compound & symmetry & case & lab value & functional & remark & result \\
\hline
gallium monophosphide & R3̄m & (0001) plane strained biaxially by +3.6% & - & PBEsol & - & lowest optical phonon at the zone centre (negative if imaginary) 67.00 cm⁻¹ \\
PtRhAl2 & P4/mmm & at 12 GPa & - & LDA & - & calculated band gap 0.00 eV \\
CeScSi-type GdTiGe & - & (001) plane strained biaxially by -2% & - & PBEsol & - & strain normal to the (001) plane 1.365 % \\
ZrTi₂ & P6/mmm & (0001) plane strained biaxially by +1% & - & EAM (force field) & - & lowest optical phonon at the zone centre (negative if imaginary) -60.66 cm⁻¹ \\
TiCu & Amm2 & under uniaxial strain of -1% in the [100] direction & unstrained TiCu (P4/mmm): volume = 14.08 Å³/atom (diffraction) & PET-OMAD-S (machine-learned potential) & - & volume 13.8 Å³/atom \\
Sr₂HfRuO₆ & C2/m & (100) plane strained biaxially by +0.5% & - & PBE & - & density of states within about 0.2 eV of the Fermi level 0.265 states/eV per atom; spin polarisation near the Fermi level -98.63 %; largest spin moment on one atom 1.453 μB \\
InGaNSb & R3m & +1% biaxial strain in the (0001) plane & - & PBEsol & doubtful & mean Fermi velocity 4.592 10⁵ m/s; energy relative to the unstrained cell 1.337 meV/atom \\
SnSi₃O₈ & C2 & (001) plane strained biaxially by +1% & - & PBE & doubtful & hole mass (harmonic mean over directions) 3.040 m_e \\
Gd2PtAl12 & P4/nbm & - & - & PBE+U & - & largest spin moment on one atom 6.930 μB \\
Ta2O5 & Cmmm & -2% uniaxial strain along [010] & - & CHGNet 0.3.0 (machine-learned potential) & without LO-TO splitting & highest zone-center phonon 813 cm-1 \\
TiZr₄N₅ & Immm & - & - & LDA (VWN) & - & calculated band gap 0.00 eV \\
Al₇N₂P₃As₂ & Cm & pressure: 6 GPa & - & HSE06@PBE & - & calculated band gap 1.51 eV \\
AlB₄N₅ & R3m & - & - & optB88-vdW & - & volume 6.9 Å³/atom \\
beta1-NiZn & - & under uniaxial strain of +0.5% in the [110] direction & - & PBE & - & lowest optical phonon at the zone centre (negative if imaginary) 206.4 cm⁻¹ \\
PtCo₂As₂ & Ibam & - & - & PBE & - & magnetic moment 0.00 μB/atom \\
NbSi₅C₆ & P3m1 & - & - & GFN1-xTB (tight binding) & - & bulk modulus 182 GPa \\